We ran PBEsol on zincblende GaSb ((111) plane strained biaxially by +0.8%) (remark: without LO-TO splitting) and found that its maximum zone-center phonon frequency (no LO-TO splitting) is 218 cm-1. Experiment gives unstrained GaSb (zinc blende, F-43m) a highest zone-centre phonon of 225.6 cm⁻¹ (Raman scattering).

When Ti₂NbSn (P4/mmm, #123) is calculated with r2SCAN, the mean atomic volume is 18 Å^3/atom.

When TiPdNiGa (F4̄3m, #216) is calculated with PBEsol, the mean atomic volume is 14 Å^3/atom.

When MgGa (Cmcm, #63) is calculated with PBEsol, the enthalpy of formation is -0.1 eV per atom. Experiment gives MgGa (I41/a) a formation enthalpy of -26 kJ/mol (referred to solid Mg and solid Ga).

We ran PET-OMAD-S (machine-learned potential) on LaAu₄ (I4/mmm, #139) and found that its mean atomic volume is 21 Å^3/atom.

We ran PET-OMat-S (machine-learned potential) on CuBiTiS₄ (Imma, #74) (in the unit cell of CuBiHfS₄) (remark: without LO-TO splitting) and found that its maximum zone-center phonon frequency (no LO-TO splitting) is 300 cm-1.

We ran MACE-MPA-0 (machine-learned potential) on ZrNi₂Si₂ (Fmmm, #69) and found that its mean atomic volume is 14 Å^3/atom. Measurements on ZrNi2Si2 (I4/mmm) find a volume of 13.61 Å³/atom (diffraction).

We ran r2SCAN on Ti₄AsSiN₂ (P6̄m2, #187) and found that its mean atomic volume is 13 Å^3/atom.

When C15 TiCr₂ ([001]–[110] shear strain: +2.25%) is calculated with HSE12 (remark: without LO-TO splitting), the maximum zone-center phonon frequency (no LO-TO splitting) is 410 cm-1.

We ran r2SCAN+rVV10 on Pb₃Sn₃Se₄S₂ (P1, #1) and found that its mean interatomic distance between sulfur and its 3 nearest neighbouring atoms is 2.760 angstrom.

When Ag₅Sn (R32, #155) ((101̄0) plane strained biaxially by +1.2%) is calculated with PET-OMAD-S (machine-learned potential), the total energy per atom referenced to zero strain is 1.682 meV atom⁻¹ and the average in-plane stress (tensile positive) is 1.396 GPa.

We ran LDA on MnRh₂Ga (Fm3̄m, #225) (under uniaxial strain of +1.5% in the [001] direction) and found that its calculated bandgap energy is 0.0 eV.